Computed values

DFT-PBE gives zirconium orthosilicate (No. 119) an average volume per atom of 11.7 Å³ per atom. Measurements on ZrSiO4 (I41/amd) find a volume of 10.94 Å³/atom (diffraction).

DFT-PBE gives the magnesium cadmium zinc oxide MgCdZn₂O₄ (No. 6) (+3% biaxial strain in the (100) plane) (remark: doubtful) a reciprocal of the direction-averaged inverse hole effective mass of 0.549 m₀.

DFT-PBEsol gives GeSi5 (P3m1) a computed Eg (direct) of 1.101 eV.

DFT (LDA) gives the Mo-Ag compound Mo₃Ag (No. 10) (-1.5% uniaxial strain along [100]) an average DOS within approximately ±0.2 eV of the Fermi level of 0.723 states/eV per atom, an E_strain of 1.520 meV atom⁻¹ and a uniaxial tensile stress (negative in compression) of -2.230 GPa.